Task: estimate the rev-vdW-DF2 result for ScGe$_2$SbTe$_5$ in P3m1 (+1% biaxial strain in the (0001) plane).
Answer: theoretical E$_g$ (direct) 0.409 eV

Q: What does PBE give for a sheet of W2S3Se (-1% uniaxial strain in its plane, at right angles to a shortest lattice vector)?
A: The theoretical E$_g$ (direct) is 1.873 eV.

Measurements on Al2O3 (corundum, R-3c) find a highest zone-centre phonon of 751 cm⁻¹ (ceramic, Raman backscattering).
Task: estimate the SevenNet-l3i5+D3(BJ) (machine-learned potential) result for Al$_2$O$_3$ in R3m (remark: without LO-TO splitting).
Answer: top zone-centre optical mode 834 cm⁻¹

Task: estimate the PBE+U result for LaGdSiP$_9$ in P2$_1$/m.
Answer: volume 21.3 A^3/atom

Q: What does PBE give for B$_{12}$PbSi in P4/mmm?
A: The theoretical electronic band gap is 0.40 eV.

Q: What does MACE-MPA-0 (machine-learned potential) give for ZrHf$_3$C$_4$ in Pm$\bar{3}$m?
A: The compression modulus is 283 GPa.

Task: estimate the PET-OMat-S (machine-learned potential) result for Ta3WVC5 in R3m.
Answer: E$_{form}$ -0.42 eV/atom

Task: estimate the MS2 result for NbSF$_2$ in P4/mmm (-3% biaxial strain in the (001) plane).
Answer: theoretical electronic band gap 0.00 eV

Q: What does PBEsol give for Pd$_2$CsO$_3$ in R$\bar{3}$m?
A: The density is 5.934 g/cm³, the avg. NN distance r$_{NN}$ is 2.168 Å, the length of lattice vector a is 6.192 Å, the lattice parameter c is 19.91 Å and the average Cs-site bond length (6 nearest neighbors) is 2.962 Å.

Q: What does r2SCAN give for AlIn$_3$N$_4$ in Pm?
A: The volume is 14.2 A^3/atom.

Q: What does PBEsol give for H4MnO2Cl2 in C2/m (remark: not the ground state)?
A: The compression modulus is 20 GPa.

Q: What does PBEsol give for a two-dimensional structure of SnS$_2$ (+2% biaxial strain in its plane)?
A: The avg. NN distance r$_{NN}$ is 2.587 Å, the thickness d from the bottommost to the topmost atom is 2.896 Å, the smallest first-neighbour distance of tin is 2.587 Å and the first-shell Sn bond distance (max.) is 2.587 Å.

Q: What does PBEsol give for LaIr3Si2 in P6/mmm?
A: The volume is 16.6 A^3/atom.

Task: estimate the PBE result for SnTiSr$_2$O$_6$ in P4/mmm (+2.25% shear strain between [110] and [001]).
Answer: average electron effective mass 0.40 m0

In the lab, KO3Cl (P21/m) shows a volume of 17.05 Å³/atom (diffraction).
Q: What does PBEsol give for monoclinic KO$_3$Cl?
A: The volume is 17.3 A^3/atom.

Q: What does PBE give for TaBiSr$_2$O$_6$ in I4/m?
A: The average electron effective mass is 0.60 m0.

Q: What does r2SCAN give for Al$_2$RhRu in P2/m (P4/mmm order)?
A: The volume is 13.2 A^3/atom.

Q: What does LDA give for In$_2$KCP in P4mm (-1.5% biaxial strain in the (110) plane) (remark: doubtful: it relaxed to a cell whose proportions differ from the given one's by over 8%)?
A: The volume is 23.5 A^3/atom.

Task: estimate the HSE06@PBE result for inverse spinel In$_2$MgO$_4$ in Imma.
Answer: theoretical E$_g$ (direct) 2.908 eV

Task: estimate the PBE result for Ti6AlSb in P-6m2 (at 7.5 GPa).
Answer: volume 16.3 A^3/atom

Q: What does PET-OMat-S (machine-learned potential) give for PtCo$_2$Mn$_3$Ge$_6$ in Cmmm?
A: The E$_{form}$ is -0.18 eV/atom.

Q: What does Stillinger-Weber (force field) give for ZnCd$_3$Se$_4$ in P3m1 (-2.25% biaxial strain in the (0001) plane, other dimensions held)?
A: The strain energy is 12.45 meV per atom and the average in-plane stress (tensile positive) is -3.495 GPa.

Task: estimate the PBEsol result for HfTa5C6 in P-3m1 (+2.4% uniaxial strain along [0001]).
Answer: length of lattice vector a 3.140 Å, lattice parameter c 15.85 Å, density 14.18 g/cm³, avg. NN distance r$_{NN}$ 2.235 Å, smallest first-neighbour distance of carbon 2.226 Å and first-shell C bond distance (max.) 2.289 Å

In experiments on Al0.5In0.5N (alloy, wurtzite, P63mc), the optical gap is 2.56 eV (film, sputtered on sapphire, degenerate n-type 10^20-10^21 cm-3, Burstein-Moss shifted).
Q: What does PBE0@PBE give for InAlN$_2$ in Pm (Pm order with 44% unlike pairs)?
A: The theoretical electronic band gap is 3.54 eV.

Q: What does PBEsol give for WMoO6 in P21 (remark: doubtful)?
A: The directional harmonic mean hole mass ⟨1/m$_h$*⟩⁻¹ is 1.650 m0.

Q: What does rev-vdW-DF2 give for Cd$_2$SeS in P$\bar{4}$m2?
A: The Hill-averaged shear modulus G$_H$ is 14.45 GPa, the modulus of elasticity (Hill average) is 39.63 GPa, the elastic stiffness c11 is 75.86 GPa, the elastic stiffness c12 is 32.63 GPa and the elastic stiffness c13 is 46.00 GPa.

Task: estimate the RPBE result for VKAg$_2$F$_6$ in Fm$\bar{3}$m.
Answer: theoretical electronic band gap 0.00 eV

Q: What does PBE give for Sn$_2$Ni$_3$Au$_2$ in Cm (-0.8% uniaxial strain along [010])?
A: The first-shell Ni bond distance (max.) is 2.805 Å and the average transverse strain is 0.347 %.

Task: estimate the SevenNet-l3i5+D3(BJ) (machine-learned potential) result for GaBaBO$_3$F$_2$ in P6$_3$/m.
Answer: E$_{form}$ -2.88 eV/atom

Task: estimate the PBE result for Pt$_3$Ge$_2$ in Cmcm (-2.4% uniaxial strain along [010]).
Answer: density of electronic states g(E) within roughly 0.2 eV on either side of the Fermi level 0.396 states/eV per atom

Task: estimate the PET-MAD-S 1.6 (machine-learned potential) result for WMoP2As2 in Cm (-1% uniaxial strain along [001]).
Answer: volume 16.0 A^3/atom

Q: What does PBE give for NiZrSi$_4$ in Amm2 (at 4 GPa)?
A: The theoretical electronic band gap is 0.00 eV.